With PBEsol, we obtain for the manganese cobalt germanide MnCoGe (P63/mmc) (ε_biax = +2% in the (0001) plane) a volume of 12.1 Å³/atom.
Calculations on Sr2Ta2Ir4Ga (C2/m) with optB88-vdW yield a volume of 22.1 Å³/atom.
Calculations on the scandium aluminum indium nitride Sc2AlInN4 (Pmm2) with SevenNet-l3i5 (machine-learned potential) yield a volume of 11.3 Å³/atom.
With SevenNet-0 (machine-learned potential), we obtain for the calcium scandium vanadium oxide Ca2ScVO6 (I4/m) (ε_biax = +1% in the (001) plane) a volume of 12.0 Å³/atom.
Calculations on cubic perovskite RbZnF3 (Pm-3m) with BLYP yield a volume of 15.0 Å³/atom. Experimentally, RbZnF3 (P63/mmc) has a volume of 14.50 Å³/atom (diffraction).
With LDA, we obtain for the tantalum niobium oxide TaNbO5 (Pmn21) (+0.5% [010] uniaxial strain) a volume of 13.6 Å³/atom.
Calculations on VO2 (vanadium dioxide) (I4/mmm) (ε_biax = -1% in the (100) plane) with r²SCAN yield a volume of 23.3 Å³/atom. In the lab, unstrained VO2 (P21/c) shows a volume of 9.79 Å³/atom (diffraction).
Calculations on the barium strontium manganese oxide BaSrMn2O6 (P-6m2) (↑↓↑↓ spin stacking of (0001) planes) with PBE yield a volume of 13.5 Å³/atom.
Calculations on GeTeO4 (Cmmm) with PBEsol yield a volume of 11.9 Å³/atom.
Calculations on the gallium aluminum phosphide Ga2AlP3 (Cm) with GFN1-xTB (tight binding) yield a volume of 22.1 Å³/atom.
With r²SCAN, we obtain for Sn4Cd2Se3Te3 (P2/m) (at 4 GPa) a volume of 26.7 Å³/atom.
Calculations on Ni2AuAg (Pmm2) (-2% uniaxial strain along [100]) with EAM (force field) yield a volume of 14.3 Å³/atom.
Calculations on the magnesium iron oxide MgFeO2 (Pmmm) (ε_biax = -0.5% in the (001) plane) with LDA yield a volume of 9.0 Å³/atom.
With PBEsol, we obtain for Fe2CoNi intermetallic (P-6m2) a volume of 10.6 Å³/atom.
With rev-vdW-DF2, we obtain for ilmenite-type MgSnO3 (R-3) a volume of 11.5 Å³/atom.
Calculations on the strontium lead oxide SrPbO2 (Pma2) with MACE-MPA-0 (machine-learned potential) yield a volume of 18.5 Å³/atom.